* monoclinic Ag1 Au1 Cl4 (C2/m, #12): r²SCANh calculated minimum direct band gap 1.851 eV
* wurtzstannite Cu<sub>2</sub>ZnSiSe<sub>4</sub>: DFT-r2SCAN length of lattice vector a 7.743 Å, b-axis lattice constant 6.771 Å, c-axis lattice parameter 6.452 Å, mass density 5.267 g cm⁻³, mean nearest-neighbour (NN) spacing 2.341 Å, shortest bond length from Zn to its first coordination sphere 2.437 Å; vs observed: a = 7.83, b = 6.737, c = 6.449 Å (295 K, X-ray powder diffraction, on the paper's own axes), density = 5.25 g/cm³